First-principles data

ZrAgZnIn (space group P4mm)
functional: LDA
cell volume per atom: 17.6 Å³/atom

NaLiZnPbSe4 (space group Pc, #7)
functional: vdW-DF3-opt2
harmonic mean of the directional hole effective masses: 0.405 m0

GaAl2N3 (space group Immm)
functional: LDA
formation energy: -1.17 eV per atom

scandium indium aluminum nitride (ScInAl2N4) (space group I-4, #82)
functional: PET-OMAD-S (machine-learned potential)
remark: without LO-TO splitting
ω_max(Γ): 665 1/cm

rubidium chromium selenide (RbCrSe2) (space group I-4m2, #119)
functional: HSE06
calculated band gap Eg: 0.00 eV

rhombohedral perovskite LaAlO3, -0.8% uniaxial deformation along [0001]
functional: r2SCAN
lowest zone-centre optic mode frequency (negative when imaginary): 52.79 1/cm
orientation-averaged phonon thermal conductivity at 300 K: 11.53 W m⁻¹ K⁻¹
lattice contribution to the thermal conductivity normal to the c axis at 300 K: 10.78 W m⁻¹ K⁻¹
phonon thermal conductivity along the c-axis at 300 K: 13.02 W m⁻¹ K⁻¹
lattice thermal conductivity (κxx + κyy + κzz)/3 at 300 K with one isotope per element: 11.54 W m⁻¹ K⁻¹
experiment: unstrained LaAlO3 (R-3c): thermal conductivity = 9 W/(m K) (295 K), thermal conductivity = 0.32 W/(cm K) (single crystal, substrate at superconducting YBCO bolometer operating temperature), thermal conductivity = 11.5 W/(m K) (295 K, dc heated bar)

sodium cadmium iodide (NaCdI3) (space group C2/m, #12)
functional: rVV10
crystallographic density Dx: 4.674 g/cm³
mean nearest-neighbour (NN) spacing: 2.988 Å
b lattice parameter: 4.508 Å
average nearest-neighbor distance at the 4-coordinate Na site: 3.147 Å

rubidium lithium thorium oxide (Rb2Li2ThO4) (space group C2/m, #12), under biaxial strain of +1.5% in the (010) plane
functional: r2SCAN
lowest zone-centre optic mode frequency (negative when imaginary): 40.46 1/cm
mean clamped-ion dielectric constant: 3.183
isotropically averaged refractive index n(λ → ∞): 1.784